When LaNbO4 (monoclinic fergusonite, C2/c) at ambient pressure is measured, the band gap is 4.35 eV (powder, UV-vis diffuse reflectance). r²SCAN+D3(BJ)-ATM gives LaNbO4 (space group I41/a) (at 9 GPa) a calculated E$_g$ of 4.60 eV.

GGA-PBE gives monoclinic NaP$_2$BiSe$_6$ (space group No. 4) (+1% biaxial strain in the (001) plane, other dimensions held) a calculated E$_g$ of 1.66 eV.

Measurements on CsPb0.5Sn0.5I3 (alloy, Pnma) find a band gap of 1.34 eV (film, optical absorption). PBEsol+D3(BJ) gives Cs2PbSnI6 (space group P4/mmm) a calculated E$_g$ of 0.79 eV.

WC predicts that rhombohedral PbTiO$_3$ (space group No. 160) has a calculated E$_g$ of 2.36 eV.

LDA predicts that Ni8GeSi7 (space group Cm) (-1% biaxial strain in the (001) plane) has a calculated E$_g$ of 0.00 eV.

GGA-PBEsol predicts that tetragonal KYPb$_2$O$_6$ (space group No. 121) has a calculated E$_g$ of 0.00 eV.

HSE06@PBE predicts that KAu3O2 (space group P-3m1) (on the lattice of RbAu3O2) has a calculated E$_g$ of 2.65 eV.

HSE06@PBE gives orthorhombic LaLu$_2$NbO$_7$ (space group No. 63) a calculated E$_g$ of 5.03 eV.